{"formula": "Cr₂TiSiC₄", "sg": "P3m1", "xc": "PBEsol+DMFT", "largest screened d-shell local moment in the paramagnetic phase [μB]": 0.227, "largest instantaneous d-shell moment m_inst [μB]": 1.900, "m*/m_band": 1.236}
{"formula": "RhBiBr₆", "sg": "C2", "xc": "rVV10", "heat of formation [eV atom⁻¹]": -0.84}
{"formula": "ruthenium aluminide", "sg": "P4₂/mmc", "xc": "PBEsol+DMFT", "largest screened d-shell local moment in the paramagnetic phase [μB]": 0.237, "largest instantaneous d-shell moment m_inst [μB]": 1.528, "m*/m_band": 1.265}
{"formula": "V2Co3", "sg": "I4/mmm", "xc": "r2SCAN meta-GGA", "minimum optical phonon frequency ω_min at the Γ point (imaginary modes negative) [cm⁻¹]": 108.9}
{"formula": "Mo₃S₅Te", "sg": "P3m1", "xc": "optB88-vdW", "electronic DOS in a window of about ±0.2 eV centered on the Fermi energy [states/eV per atom]": 0.402}
{"formula": "PbSnAg₂Br₆", "sg": "Cm", "case": "(001) plane strained biaxially by +2%, remaining dimensions unchanged", "xc": "DFT-LDA", "calculated direct band gap [eV]": 2.122}
{"formula": "Zn₂AgNi₂Ca", "sg": "P3̄m1", "xc": "r2SCAN meta-GGA", "mean atomic volume [Å^3/atom]": 16.6}
{"formula": "Zn2Si2Sb3As", "sg": "C2", "xc": "DFT (PBEsol)", "mean atomic volume [Å^3/atom]": 25.5}
{"formula": "SrCuPb", "sg": "I41md", "case": "on the lattice of SrCuGe", "xc": "r2SCAN meta-GGA", "electronic DOS in a window of about ±0.2 eV centered on the Fermi energy [states/eV per atom]": 0.401}
{"formula": "LaRb₃Br₆", "sg": "C2/m", "case": "constrained to the Rb₃LaCl₆ lattice", "xc": "DD-RSH-CAM", "calculated bandgap energy [eV]": 7.49}
{"formula": "Al₂Cu₂SeS₃", "sg": "C2", "case": "+2% uniaxial deformation along [010]", "xc": "PET-OMAD-S (machine-learned potential)", "minimum optical phonon frequency ω_min at the Γ point (imaginary modes negative) [cm⁻¹]": 67.52}
{"formula": "Co₃Cr₂VTa₆", "sg": "Immm", "xc": "DFT (PBEsol)", "minimum optical phonon frequency ω_min at the Γ point (imaginary modes negative) [cm⁻¹]": 95.40}
{"formula": "Pb₆SSe₅", "sg": "C2/m", "case": "+0.5% biaxial strain parallel to (100)", "xc": "GFN1-xTB (tight binding)", "mean atomic volume [Å^3/atom]": 25.5}
{"formula": "CdZnBe₂Se₄", "sg": "Pc", "xc": "DFT (PBEsol)", "mean atomic volume [Å^3/atom]": 20.5}
{"formula": "anti-CdI2-type tantalum hemicarbide", "xc": "SevenNet-l3i5 (machine-learned potential)", "mean atomic volume [Å^3/atom]": 14.0, "experiment": "volume 13.77 Å³/atom (293 K, diffraction)"}
{"formula": "RhMoWTa", "sg": "P4mm", "xc": "SCAN", "heat of formation [eV atom⁻¹]": -0.09}
{"formula": "manganese telluride", "sg": "Cmc2₁", "xc": "B3PW91", "highest spin magnetic moment among all atomic sites [μB]": 4.361, "experiment": "MnTe (NiAs type, P63/mmc): ordered moment 5 μB (for Mn)"}
{"formula": "VTi₂B₆", "sg": "P6/mmm", "xc": "DFT-LDA", "electronic DOS in a window of about ±0.2 eV centered on the Fermi energy [states/eV per atom]": 0.258}
{"formula": "Li₆AsP", "sg": "P3̄m1", "case": "(2+2) SL", "xc": "r2SCAN meta-GGA", "me* [m_0]": 0.30}
{"formula": "In₄GaAs₅", "sg": "Imm2", "xc": "GW (G0W0@r2SCAN)", "calculated bandgap energy [eV]": 0.45, "experiment": "In0.8Ga0.2As (alloy, zinc blende, F-43m): band gap 0.52 eV (film, 300 K, photoluminescence)"}
{"formula": "Pb₂SBr₂", "sg": "R3̄m", "xc": "DFT-LDA", "B0 [GPa]": 32}
{"formula": "Al₂In₆O", "sg": "Fm3̄m", "xc": "DFT (PBEsol)", "electronic DOS in a window of about ±0.2 eV centered on the Fermi energy [states/eV per atom]": 0.470}
{"formula": "CsRbSiH6", "sg": "F-43m", "xc": "MACE-MPA-0 (machine-learned potential)", "polycrystalline transverse sound velocity [km s⁻¹]": 1.062, "elastic Debye temperature θD [K]": 140.6}
{"formula": "ZrYF₆", "sg": "Fm3̄m", "xc": "DFT (PBEsol)", "minimum optical phonon frequency ω_min at the Γ point (imaginary modes negative) [cm⁻¹]": 59.26}